LAK gives YGaN₂ (space group P4̄m2) an effective mass of electrons of 0.24 mₑ.
PBE predicts that TaW₂Nb (space group Pmmm) has a heat of formation of -0.06 eV per atom.
PBEsol gives Li3Sb (space group Fm-3m) (-1% uniaxial strain along [111]) a volume per atom of 17.1 Å^3/atom. Experiment gives unstrained Li3Sb (Fm-3m) a volume of 17.64 Å³/atom (diffraction).
PBEsol gives rhombohedral perovskite potassium niobate (-0.5% strain applied along the [0001] axis) a volume per atom of 12.8 Å^3/atom. In the lab, unstrained KNbO3 (P4mm) shows a volume of 12.98 Å³/atom (diffraction).
PBEsol gives chalcopyrite silver gallium selenide (space group I4̄2d) a lattice constant a of 5.917 angstrom, a unit-cell edge length c of 11.11 angstrom, a ρ_calc of 5.733 g cm⁻³ and a mean nearest-neighbour (NN) spacing of 2.470 angstrom. Experiment gives it a = 5.97, c = 10.88 Å (powder XRD) and a density of 5.7 g/cm³ (chalcopyrite, 298 K).
LDA gives 8H-silicon carbide (space group P6₃mc) (initially P63mc, polymorph 1) an energy difference ΔE with respect to the zincblende phase of -0.78 meV atom⁻¹.
r2SCAN predicts that AuIn2 (space group Fm-3m) has an electron-phonon resistivity at 300 K of 7.8 μΩ cm. Experiment gives it a resistivity of 6.3 μΩ cm (273 K).
PBEsol predicts that Al₂PSb (space group P3m1) (at 2 GPa) has a volume per atom of 23.9 Å^3/atom.
LDA gives NaSn (space group P4/mmm) (remark: doubtful: the k-mesh, or the interpolation on it, may be too coarse) a DOS near E_F (about ±0.2 eV) of 0.429 states/eV per atom.
PBEsol gives L12 Pt3Zn (space group Pm-3m) a volume per atom of 14.5 Å^3/atom. When it is measured, the volume is 14.75 Å³/atom (diffraction).
PBEsol gives SnSiO₄ (space group I4̄) (-3.6% strain applied along the [001] axis) (remark: without LO-TO splitting) a highest-frequency Γ mode without LO–TO splitting of 941 cm^-1.
PET-OMAD-S (machine-learned potential) gives Zn₂HgSeTe₂ (space group I4̄m2) a bulk modulus B of 50 GPa.
PBEsol predicts that Cu (space group Fm-3m) has an elastic constant C44 of 94.27 GPa, a ħω_p (directional average) of 9.079 eV, a bulk resistivity × MFP, directional mean of 6.521 10⁻¹⁶ Ω m², a Poisson's ratio (Voigt–Reuss–Hill average) of 0.341, a v_L (polycrystal) of 5.172 km/s and a v_t (polycrystal) of 2.542 km/s. Experimentally, Cu (Fm-3m) has a C44 of 75 GPa (single crystal, 300 K), a plasma energy of 8.7 eV (Drude fit with constant interband permittivity), a Poisson's ratio of 0.35 (fcc, 293 K), a longitudinal speed of sound of 4.7 km/s (typical value) and a transverse speed of sound of 2260 m/s (mean value).
LAK gives TaMo₂ (space group Fmmm) a DOS near E_F (about ±0.2 eV) of 0.481 states/eV per atom and an average Fermi velocity of 7.713 10⁵ m/s.
PBEsol gives strontium nitride hydride (space group R3̄m) (+1.2% strain applied along the [112̄0] axis) a volume per atom of 19.3 Å^3/atom.
rev-vdW-DF2 predicts that boron nitride (space group P6̄m2) (-3% (0001) biaxial strain) has a lattice constant a of 2.437 angstrom, a ρ_calc of 2.462 g cm⁻³, a mean nearest-neighbour (NN) spacing of 1.407 angstrom, a smallest first-neighbour distance of boron of 1.407 angstrom, a longest B–X distance (X = first-shell neighbor) of 1.407 angstrom and a strain perpendicular to the (0001) plane of -0.108 %. As measured, unstrained BN (hexagonal B12) has a density of 2.25 g/cm³ (X-ray density). As measured, unstrained BN (α-BN, graphite type, P-6m2) has a = 2.504, c = 6.674 Å.